Simulation summary

- rhombohedral MnNiCa2O6 in R-3: a learned potential, on a structure that the potential relaxed and DFT didn't volume by a learned potential, on a structure that it relaxed and DFT didn't 10.14 Å³ per atom, formation energy by a learned potential, on a structure that it relaxed and DFT didn't -2.146 eV per atom, energy above rivals by a learned potential, on a structure that it relaxed and DFT didn't 80 meV per atom
- Ca3Pd13Sb2 in I4/mmm: a learned potential, on a structure that the potential relaxed and DFT didn't volume by a learned potential, on a structure that it relaxed and DFT didn't 17.39 Å³ per atom, formation energy by a learned potential, on a structure that it relaxed and DFT didn't -0.508 eV per atom, energy above rivals by a learned potential, on a structure that it relaxed and DFT didn't 69 meV per atom
- rhombohedral Cu2LaCaO6 in R32: a learned potential, on a structure that the potential relaxed and DFT didn't volume by a learned potential, on a structure that it relaxed and DFT didn't 10.86 Å³ per atom, formation energy by a learned potential, on a structure that it relaxed and DFT didn't -1.857 eV per atom, energy above rivals by a learned potential, on a structure that it relaxed and DFT didn't 129 meV per atom
- BaFe4O7 in P312: a learned potential, on a structure that the potential relaxed and DFT didn't volume by a learned potential, on a structure that it relaxed and DFT didn't 13.07 Å³ per atom, formation energy by a learned potential, on a structure that it relaxed and DFT didn't -2.013 eV per atom, energy above rivals by a learned potential, on a structure that it relaxed and DFT didn't 8 meV per atom; vs experiment: BaFe4O7 (P63/m): volume = 13.27 Å³/atom (diffraction)